- tetragonal MnPt₂Zn in P4/mmm: DFT (r2SCAN) bulk modulus K 185 GPa
- tetragonal Ba₂CuScO₄ in P4/mmm: DFT (r2SCAN) bulk modulus K 97 GPa
- trigonal Rb₂Hg₃F₉ in P-3m1: DFT (r2SCAN) bulk modulus K 65 GPa
- α-lanthanum metaborate, spin polarization neglected: r²SCAN+rVV10 bulk modulus K 134 GPa
- Y2Cu2BeSi3 in Amm2: DFT (r2SCAN) bulk modulus K 113 GPa
- hexagonal SrPd₂Hg in P6₃/mmc, spin polarization neglected: DFT (r2SCAN) bulk modulus K 45 GPa
- rhombohedral MgHf₅V₄F₃₀ in R-3: r²SCAN+U bulk modulus K 9 GPa
- rhombohedral CoAl₃O₆ in R3: r²SCAN+U bulk modulus K 259 GPa
- zinc-blende InP in F-43m: r²SCAN+rVV10 bulk modulus K 71 GPa [experiment: bulk modulus = 71.1 GPa (zincblende, ultrasonic)]
- trigonal NiB₂S₂ in P-3m1: DFT (PBE) bulk modulus K 136 GPa
- monoclinic Lu₂TiO₅ in C2/c: DFT (r2SCAN) bulk modulus K 163 GPa
- CaB2 in P6/mmm: DFT (PBE) bulk modulus K 121 GPa
- rhombohedral Pr₄CoIr₃O₁₄ in R-3m: r²SCAN+U bulk modulus K 179 GPa
- hexagonal IrCu in P-6m2: DFT (r2SCAN) bulk modulus K 255 GPa
- cubic RbCuBr₃ in Pm-3m: r²SCAN+rVV10 bulk modulus K 39 GPa
- cubic YCo₃B in Pm-3m: DFT (r2SCAN) bulk modulus K 151 GPa
- hexagonal MnMo₂N₃ in P6₃/mcm: DFT (r2SCAN) bulk modulus K 276 GPa
- CaZnSn in P63mc: r²SCAN+rVV10 bulk modulus K 55 GPa
- Lu2CI in P63/mmc: DFT (r2SCAN) bulk modulus K 79 GPa
- tetragonal Rh₂VSb in I4/mmm: DFT (r2SCAN) bulk modulus K 200 GPa
- Re2NiIr in Cmcm: DFT (r2SCAN) bulk modulus K 359 GPa
- AgHg2AlS4 in I-4: r²SCAN+rVV10 bulk modulus K 67 GPa
- trigonal ordered LiI₀.₅Cl₀.₅ in P3m1: DFT (r2SCAN) bulk modulus K 19 GPa
- cubic dititanium carbide in Fd-3m: DFT (PBE) bulk modulus K 140 GPa
- rhombohedral TlBiCdSe₃ in R3m: r²SCAN+rVV10 bulk modulus K 45 GPa
- MoAlB MAB phase in Cmcm: DFT (r2SCAN) bulk modulus K 225 GPa [experiment: bulk modulus = 232.9 GPa (layered orthorhombic MoAlB, ceramic, 300 K, resonant ultrasound spectroscopy)]
- triclinic B₃O₃S in P-1: r²SCAN+rVV10 bulk modulus K 41 GPa
- L12 Mn₃Ge in Pm-3m: DFT (r2SCAN) bulk modulus K 84 GPa [experiment: Mn3Ge (hexagonal, P63/mmc): bulk modulus = 66 GPa (resonant ultrasound spectroscopy)]
- monoclinic NaNi₂AlO₆ in Cm, spin polarization neglected: r²SCAN+rVV10 bulk modulus K 90 GPa
- orthorhombic BeSiAsP in I2₁2₁2₁: DFT (r2SCAN) bulk modulus K 91 GPa
- trigonal YHgTl in P-3m1: DFT (r2SCAN) bulk modulus K 65 GPa
- monoclinic TlCr₃O₈ in C2/m: r²SCAN+rVV10 bulk modulus K 39 GPa